| Compound | Symmetry | Case | Functional | Remark | Result | measured |
|---|---|---|---|---|---|---|
| Ag2BiGaS4 | I-42m | - | WC | - | m$_{e}$* 0.62 m_0 | - |
| Al$_{12}$Hf | Fm$\bar{3}$m | - | PET-OMAD-S (machine-learned potential) | - | lowest optical phonon frequency at Γ (imaginary shown as negative) -177.0 cm-1 | - |
| GaCu$_{8}$ | I4/mmm | uniaxially strained by -1% along [001] | r2SCAN | - | mean transverse normal strain 0.462 % | - |
| Ti6C3S2 | C2/m | +2% biaxial strain in the (100) plane, other dimensions held | r2SCAN | - | computed electronic band gap 0.0 eV | - |
| HfVSi | P-62m | - | r2SCAN+SOC | - | magnetization M 0.4 μB per atom | - |
| CoW$_{2}$Ta$_{2}$ | I4/mmm | - | r2SCAN | not the ground state | elastic modulus C$_{13}$ 175.9 GPa; elastic modulus C$_{33}$ 360.1 GPa; elastic modulus C$_{44}$ 110.6 GPa; largest single-site spin moment (m$_{max}$) 1.695 Bohr magnetons; Poisson's ratio ν$_{H}$ in the Hill approximation 0.313; polycrystalline longitudinal elastic wave velocity v$_{l}$ 4.854 km s⁻¹ | - |
| NiCoRu$_{4}$Ta$_{2}$ | P4/mmm | - | HSE06 | - | electronic density of states near the Fermi level (within about 0.2 eV) 0.601 states/eV per atom | - |
| MnTi | P4/nmm | - | PBEsol | - | formation energy from the elements -0.1 eV per atom | - |
| Au$_{2}$Nb | P6/mmm | -1.5% (11$\bar{2}$0) biaxial strain | PET-MAD-S 1.6 (machine-learned potential) | - | cell volume per atom 17 Å^3/atom | unstrained Au2Nb (P6/mmm): volume = 16.89 Å³/atom (diffraction) |
| MoAl$_{2}$O$_{6}$ | P$\bar{3}$1m | - | PBEsol | - | computed electronic band gap 1.7 eV | - |
| Sn$_{2}$Ge$_{3}$C | P3m1 | - | r2SCAN+SOC | - | cell volume per atom 22 Å^3/atom | - |
| Zn$_{2}$HgMg$_{2}$S$_{5}$ | I$\bar{4}$m2 | using the Mg$_{2}$HgZn$_{2}$Se$_{5}$ cell parameters | PBEsol | - | m$_{e}$* 0.16 m_0 | - |
| SrAs$_{2}$Se$_{3}$S | P1 | P1 ordering, 41% unlike pairs | PBEsol | - | energy relative to the P1 ordering with 54% unlike pairs 7.582 meV atom⁻¹ | - |
| IrCuI$_{6}$ | C2/m | - | SG4 | - | computed electronic band gap 0.0 eV | - |
| W$_{2}$SnSe$_{4}$Te$_{2}$ | P3m1 | - | r2SCAN | - | electronic density of states near the Fermi level (within about 0.2 eV) 0.190 states/eV per atom | - |
| TlK$_{2}$PO$_{4}$ | Imm2 | +0.75% (001) biaxial strain | r2SCAN+D3(BJ) | doubtful | m$_{e}$* 0.98 m_0 | - |
| HfZrTi2Se8 | - | sheet, -0.5% uniaxial strain in its plane, at right angles to a shortest lattice vector | r2SCAN | - | strain energy per atom 0.267 meV atom⁻¹; uniaxial stress as force per unit width (positive for tension) -0.365 N/m | - |
| TiPdGeSi | Pmn21 | - | optPBE-vdW | - | formation energy from the elements -0.4 eV per atom | - |
| Ti$_{2}$CN | C2/m | uniaxially strained by +1.5% along [100] | r2SCAN | - | longest center-to-vertex distance in the C coordination polyhedron 2.159 Å; mean transverse normal strain -0.294 % | - |
| Sn4HgS5 | R-3m | - | r2SCAN | - | formation energy from the elements -0.3 eV per atom | - |
| Rb$_{2}$TeO$_{2}$F$_{4}$ | I4/m | uniaxially strained by -2.25% along [100] | SCAN | - | cell volume per atom 19 Å^3/atom | - |
| antifluorite Li2Se | Fm-3m | - | LDA | - | computed lowest direct band-gap energy E$_{dir}$ 3.546 eV | - |
| Ti$_{2}$I$_{3}$Br$_{3}$ | Amm2 | - | rev-vdW-DF2 | doubtful: the gap is so narrow that the bands may be crossed or inverted | computed lowest direct band-gap energy E$_{dir}$ 0.048 eV | - |
| WTeO$_{6}$ | P$\bar{3}$ | - | r2SCAN | - | m$_{e}$* 0.52 m_0 | - |
| ZnPd$_{6}$Cr | P4/mmm | collinear up-up-down state | r2SCAN | - | magnetization M 0.1 μB per atom | - |
| C6N6O3 | P21 | - | r2SCAN+D3(BJ) | doubtful | directionally averaged hole effective mass (harmonic mean) 5.141 m_0 | - |
| PtPdCo | Imm2 | - | MACE-MPA-0 (machine-learned potential) | - | incompressibility 197 GPa | - |
| AlMo$_{4}$Ti | C2/m | uniaxially strained by +0.75% along [001] | r2SCAN | - | electronic density of states near the Fermi level (within about 0.2 eV) 0.771 states/eV per atom; strain energy per atom 0.635 meV atom⁻¹; stress along the uniaxial loading direction (positive for tension) 1.877 GPa | - |
| Fe$_{5}$BPb$_{2}$ | I4/mcm | - | PBEsol | doubtful: it relaxed to a cell whose proportions differ from the given one's by over 8% | electronic density of states near the Fermi level (within about 0.4 eV) 0.969 states/eV per atom; spin polarization ratio near the Fermi energy -56.67 %; largest single-site spin moment (m$_{max}$) 2.282 Bohr magnetons | - |
| ZrVSb | I4/mmm | - | PET-MAD-S 1.6 (machine-learned potential) | - | incompressibility 113 GPa | - |
| In$_{5}$RhHf | P4/mmm | at 1 GPa | vdW-DF-cx | - | electronic density of states near the Fermi level (within about 0.2 eV) 0.410 states/eV per atom | - |
| TiSb3P | Pm | +3% uniaxial strain along [010] | PET-OMAD-S (machine-learned potential) | - | strain energy per atom 3.460 meV atom⁻¹; stress along the uniaxial loading direction (positive for tension) 1.605 GPa | - |